According to r²SCAN, RbCuHfTe3 in P21/m, #11 has a calculated band gap of 0.29 eV.
According to r²SCAN, the (111) face of body-centered cubic molybdenum has a work function of 4.01 eV. In the lab, it shows a work function of 4.3 eV (single crystal, (111) face, thermionic emission).
According to G0W0@r²SCAN, SnTa2Se4 in Imm2, #44 has a narrowing of the bands at the Fermi level by G0W0 from r2SCAN of 0.00 %, an occupied bandwidth by G0W0 from r2SCAN of 8.99 eV and a quasiparticle weight Z at the Fermi level by G0W0 from r2SCAN of 0.678.
At the r²SCAN level, Sc2InN in P63/mmc shows a root-mean-square Fermi velocity of 4.66 10⁵ m/s, a plasma frequency along a of 5.04 eV, a plasma frequency along b of 5.04 eV and a plasma frequency along c of 1.88 eV.
According to r²SCAN, Y3TaO7 in C2221, #20 has a formation energy of -3.71 eV/atom.
At the r²SCAN level, FeCo4Al3 in Im-3m, #229 shows a density of 6.87 g/cm³, an energy above competing phases of 36 meV/atom, a cohesive energy of 4.72 eV/atom and a states at Fermi level of 0.37 per eV per atom.
At the Boltzmann equation in PET-MAD, on a structure that the potential relaxed and DFT didn't level, indium monoantimonide in F-43m, #216 (temperature: 300, grain: 20) shows a share of the lattice thermal conductivity that is tunnelling between modes at 300 K by the Boltzmann equation in a learned potential of 1.16 %, a share of the heat-carrying phonons' scattering that is by four-phonon collisions at 300 K by the Boltzmann equation in a learned potential of 20.1 %, a free path beyond which half of the heat is carried at 300 K by the Boltzmann equation in a learned potential of 295.0 nm, a lattice thermal conductivity along a at 300 K by the Boltzmann equation in a learned potential of 16.45 W/(m K), a lattice thermal conductivity along b at 300 K by the Boltzmann equation in a learned potential of 16.45 W/(m K) and a lattice thermal conductivity along c at 300 K by the Boltzmann equation in a learned potential of 16.45 W/(m K). When it is measured, the thermal conductivity is 18 W/(m K) (1e+17 carriers per cm³, 273 K, n-type) and the thermal conductivity is 17 W/(m K) (cubic, 300 K).
At the Boltzmann equation in the hybrid HSE06 level, CdAlSbSe in R3m shows a share of the lattice thermal conductivity that is tunnelling between modes at 300 K by the Boltzmann equation in HSE06 of 0.71 %, a ratio of the best direction's lattice thermal conductivity to the worst's at 300 K by the Boltzmann equation in HSE06 of 1.20, a lattice thermal conductivity in its worst direction at 300 K by the Boltzmann equation in HSE06 of 7.97 W/(m K), a mean width of the phonons, as a share of their frequency, at 300 K by the Boltzmann equation in HSE06 of 0.94 %, a mean lattice thermal conductivity at 300 K by the Boltzmann equation in HSE06 of 9.01 W/(m K) and a mean lattice thermal conductivity in HSE06 at 300 K in grains of 20 nm of 2.36 W/(m K).
According to HSE06, Ag2InGaS4 in I-4, #82 has a calculated least direct gap of 1.83 eV and a calculated band gap with spin-orbit coupling of 1.82 eV.
At the r²SCAN, with HSE06's ε∞ level, Sr5Nb3O13 in P63/m, #176 shows a static dielectric constant of 9.5.
According to r²SCAN, the (20-1) face of Cu2In2Se3S in C2, #5 has a surface energy of 0.45 J/m2.
According to HSE06, orthorhombic dibarium silicate in Pnma, #62 has a calculated least direct gap of 6.48 eV.
According to r²SCAN+rVV10, InGe2Sb in I-42d (remark: without scattering by electrons; metallic, and in good metals electrons carry most of the heat; the lattice part leaves out scattering by electrons, so may be too high) has a lattice thermal conductivity along a at 300 K by the Boltzmann equation in r2SCAN of 17.44 W/(m K), a lattice thermal conductivity along b at 300 K by the Boltzmann equation in r2SCAN of 17.44 W/(m K), a lattice thermal conductivity along c at 300 K by the Boltzmann equation in r2SCAN of 16.20 W/(m K), a mean lattice thermal conductivity with one isotope of each element at 300 K by the Boltzmann equation in r2SCAN of 17.44 W/(m K) and a lattice thermal conductivity in its best direction at 300 K by the Boltzmann equation in r2SCAN of 17.44 W/(m K).
At the HSE06 level, Ca2HoMoO6 in P21/c, #14 (remark: 4f levels left out) shows a calculated band gap of 1.43 eV.
According to HSE06, Cu2MgSiSe4 in I-42m, #121 has a volume of 22.2 Å³/atom. In the lab, Cu2MgSiSe4 (Pmn21) shows a volume of 21.98 Å³/atom (293 K, diffraction).
At the r²SCAN level, the (013) face of HfZr2C2 in Fddd, #70 shows a surface energy of 1.93 J/m2.
According to r²SCAN, Nb2Mn3Si in P63/mmc, #194 has a calculated band gap of 0.00 eV.
At the r²SCAN+U level, Ni2GeO4 in Pnma shows a volume of 10.7 Å³/atom.
According to r²SCAN, YTa2Ru3 in P-3m1, #164 has a density of 12.42 g/cm³, an energy above competing phases of 102 meV/atom, a cohesive energy of 6.84 eV/atom and a states at Fermi level of 0.54 per eV per atom.
According to r²SCAN+U, MgMnGe2O6 in R3 has a lowest optical vibration at Γ of 175 cm⁻¹.
According to r²SCAN, In5P3Te3 in Pmm2, #25 has a volume of 30.4 Å³/atom.
At the r²SCAN level, the (02-21) face of HfZrTaW3 in R3m, #160 shows a surface energy of 2.97 J/m2.
At the HSE06 level, CdBeGe2N4 in I-4, #82 shows a calculated band gap of 2.99 eV.
According to r²SCAN, Sc4GaS3 in Cmmm, #65 has a density of 3.87 g/cm³, an energy above competing phases of 43 meV/atom, a cohesive energy of 5.21 eV/atom and a states at Fermi level of 0.40 per eV per atom.